DFT results

According to DFT-LDA, Si substituting for As in rock-salt AlAs (Fm-3m) (1 in 27) (remark: doubtful) has a mean density of states in a window of roughly ±0.4 eV centred on E_F of 0.347 states/eV per atom.
At the GGA-PBEsol level, galena (PbS) (Fm-3m, cubic) shows a volume per atom of 26 Å^3/atom. Experiment gives it a volume of 25.91 Å³/atom (150 K, diffraction).
At the GGA-PBEsol level, N substituting for O (site 2 of 9) in La5LuO9 (Cm) (11.1% N) shows a unit-cell parameter a of 13.63 angstrom, a lattice constant b of 3.839 angstrom, a lattice parameter c of 9.064 angstrom, an average of the 4 shortest interatomic distances from the doping site of 2.456 angstrom and a relative change in volume per atom of 0.523 %.
At the DFT-LDA level, a Si substitutional on Al in Al2PSb (P-4m2, tetragonal) (on 1 of 16 sublattice sites) (remark: doubtful) shows a total spin moment m_s of the cell of 0.071 μ_B and a maximum spin magnetic moment on a single atom of 0.010 μ_B.